When Ti4AgCu in P4/mmm is calculated with optB88-vdW, the density of states within about 0.2 eV of the Fermi level is 0.662 states/eV per atom.
When P substituting for N in ZrN in P63/mmc (5.56% P) is calculated with DFT (PBE), the density of states within about 0.4 eV of the Fermi level is 0.279 states/eV per atom.
We ran DFT (PBE) on the (111) surface of NiSi2 in Fm-3m (15.6 Å film) and found that its density of states within about 0.2 eV of the Fermi level is 0.321 states/eV per atom.
When Cu3AgO2 in R-3m is calculated with optB88-vdW, the formation energy is -0.4 eV per atom.
When a (0001) thin film of yttrium(III) oxide (Y₂O₃) (about 10 Å thick) is calculated with HSE06@PBE, the calculated band gap is 3.8 eV.
When a (11-20) slab of In₃As₂Sb in P3m1, #156 (6.6 Å film) is calculated with DFT (PBEsol), the calculated band gap is 0.3 eV.
When Cl_O (next to 1 Al and 3 Ga) in ordered AlIn₀.₅Ga₀.₅O₃ in P-3m1, #164 (16.7% Cl) is calculated with DFT-LDA (remark: doubtful), the net spin moment of the cell is 0.370 μB and the largest spin moment on one atom is 0.149 μB.
When the (001) surface of NiAl in Pmmn (5.1 Å film) is calculated with DFT (PBE), the density of states within about 0.2 eV of the Fermi level is 0.562 states/eV per atom.
We ran PET-OMAD-S (machine-learned potential) on Bi substituting for Si in Pt2Si in I4/mmm (1 in 8) (remark: doubtful) and found that its substitution energy is 3.5 eV.
When a (100) slab of epsilon-Cu₃Sn in Pmmn, #59 (6.4 Å film) is calculated with DFT (PBEsol), the surface energy is 1.1 J/m².
When a neutral In-on-Ag antisite (next to 8 Ag and 4 In) in Ag6InSn in P4/mmm (32-atom cell) is calculated with DFT (PBE), the mean outward shift of the defect site's first shell of neighbours is 0.040 Å and the largest shift of a host atom is 0.093 Å.
We ran r2SCAN meta-GGA on Cs_K in perovskite potassium magnesium trifluoride in Pm-3m, #221 (1 in 7) and found that its lattice constant a is 4.003 Å, its mean distance from the doped site to its 12 nearest neighbours is 2.904 Å and its change in volume per atom is 2.475 %.
When a (110) slab of SnSi₂ in I4/mmm, #139 (4.7 Å film) is calculated with DFT (PBEsol), the mean distance to the nearest neighbour is 2.608 Å, the distance between the film's outermost nuclei is 2.359 Å and the shortest distance between two atoms is 2.414 Å.
We ran DFT (PBEsol) on AlBN2 in P3m1 and found that its lattice constant a is 2.851 Å, its lattice constant c is 4.665 Å, its density is 3.327 g/cm³, its mean distance to the nearest neighbour is 1.641 Å and its mean distance from Al to its 4 nearest neighbours is 1.823 Å.
When neutral P_Al in zinc-blende aluminium phosphide (54-atom cell) is calculated with HSE06@PBE, the calculated widest gap near the Fermi level is 0.974 eV and the calculated gap between filled and empty levels is 0.473 eV. In experiments on undoped AlP (F-43m), the band gap is 2.45 eV (300 K).
When the (010) surface of SnSi5C2 in Cm (5.4 Å film) is calculated with DFT (PBE), the work function is 4.9 eV.
When the (010) surface of CoPtNi in Imm2 (8.9 Å film) is calculated with DFT (PBE) (remark: doubtful: it includes the strain energy of another functional's geometry), the surface energy is 2.2 J/m².
When α-aluminium oxide is calculated with DFT (PBEsol), the volume is 9 Å³ per atom. In the lab, it shows a volume of 8.47 Å³/atom (diffraction).
We ran DFT (PBE) on N_O (site 4 of 8) in ordered Mg₀.₂₅Cd₀.₂₅Zn₀.₅O in P3m1, #156 (12.5% N) and found that its lattice constant a is 3.336 Å, its lattice constant c is 22.16 Å, its mean distance from the doped site to its 4 nearest neighbours is 2.070 Å and its change in volume per atom is -0.577 %.
We ran RPBE on ordered Sn₀.₅Ge₀.₂₅Si₀.₂₅ in R3m, #160 and found that its volume is 30 Å³ per atom.
When CoIrPdNi₅Si₈ in Pm, #6 is calculated with GFN1-xTB (tight binding), the volume is 14 Å³ per atom.
We ran PBE+D3(BJ) on HfZr2TaS8 in P2 and found that its formation energy is -1.5 eV per atom.
We ran r2SCAN meta-GGA on Co_Pd in PdNiSi₂ in Pmn2₁, #31 (1 in 8) and found that its density of states within about 0.4 eV of the Fermi level is 0.275 states/eV per atom.
When a (11-20) slab of HfTaC₂ in R-3m, #166 (8.0 Å film) is calculated with DFT (PBEsol), the density of states within about 0.2 eV of the Fermi level is 0.278 states/eV per atom.